DFT results

monoclinic ordered Cd0.5Hg0.25Zn0.25Se (#8) was studied in SOGGA11, where its calculated band gap Eg equals 1.14 eV. Within optB86b-vdW, tetragonal CuAgHf (#129) is found to have a calculated band gap Eg of 0.00 eV. Within evGW0@PBEsol, Li3Sb (Fm-3m) (+2% biaxial strain in the (001) plane) is found to have a calculated band gap Eg of 1.21 eV. In the lab, unstrained Li3Sb (β, Fm-3m) shows a band gap of 1.25 eV. tetragonal RhVZr2 (#123) (keeping the Ta2VRh lattice) was studied in DFT-r2SCAN, where its calculated band gap Eg equals 0.00 eV. Cu2O (Pn-3m) (+0.75% uniaxial strain along [111]) was studied in DFT-PBEsol, where its calculated band gap Eg equals 0.55 eV. Experiment gives unstrained Cu2O (Pn-3m) a band gap of 2.0 eV (0 K). orthorhombic Bi2ZnCaBa (#36) (+1.5% biaxial strain in (001), no Poisson relaxation) was studied in r2SCAN+D3(BJ)-ATM+SOC, where its calculated band gap Eg equals 0.00 eV. Within GW (G0W0@r2SCAN), tetragonal ordered Cs0.5Li0.5I (#129) is found to have a calculated band gap Eg of 5.67 eV. Within ωB97X, stannite CdAg2GeSe4 is found to have a calculated band gap Eg of 4.94 eV. Within SOGGA, tetragonal CdSiN2 (#122) is found to have a calculated band gap Eg of 1.81 eV. Within r2SCAN+D4, K2NiF4-type Ca2SiO4 (#139) (ε = +2.4% along [110], all other strain components zero) is found to have a calculated band gap Eg of 4.95 eV. InN (F-43m) (-3% biaxial strain in the (110) plane) was studied in HSE12s, where its calculated band gap Eg equals 0.71 eV. Experimentally, unstrained InN (zincblende, F-43m) has a band gap of 0.61 eV (direct). Within DFT-HSE06, Z-phase CrTaN (#129) (+1.5% biaxial strain in (001), no Poisson relaxation) is found to have a calculated band gap Eg of 0.00 eV. hexagonal Al2Y (#194) was studied in revTPSS, where its calculated band gap Eg equals 0.00 eV. In the lab, Al2Y (Fd-3m) shows a band gap of 0 eV (a metal, no gap). trigonal ordered In0.5Al0.5As0.25Sb0.75 (#156) was studied in LAK, where its calculated band gap Eg equals 0.19 eV. Within DFT (LDA), orthorhombic Mo2ReNbSe8 (#25) is found to have a calculated band gap Eg of 0.00 eV. Within DFT-PBEsol, rhombohedral Ta2NbC2 (#166) (keeping the NbV2C2 lattice) is found to have a calculated band gap Eg of 0.00 eV. Within DFT-HSE06, trigonal PbCdSSe (#156) (keeping the CdHgSSe lattice) is found to have a calculated band gap Eg of 1.01 eV. rhombohedral TaScC2 (#166) (keeping the YTaC2 lattice) was studied in r2SCAN+SOC, where its calculated band gap Eg equals 0.00 eV. trigonal InGeO3 (#162) was studied in DFT-HSE06, where its calculated band gap Eg equals 2.73 eV. Within DFT-HSE06, rhombohedral GaTi2P (#166) is found to have a calculated band gap Eg of 0.00 eV. Within r2SCAN+SOC, orthorhombic Sc4Sb3Se (#25) is found to have a calculated band gap Eg of 0.00 eV. CuAl3 (P-3m1) was studied in SG4, where its calculated band gap Eg equals 0.00 eV. rhombohedral AlNb2C (#166) ((0001) plane strained biaxially by -1.5%) was studied in DFT-HSE06, where its calculated band gap Eg equals 0.00 eV. Experiment gives unstrained AlNb2C (P63/mmc) a band gap of 0 eV (a metal, no gap). Within DFT-PBEsol, Rh2Cu3 (I4/mmm) (at 4 GPa) is found to have a calculated band gap Eg of 0.00 eV.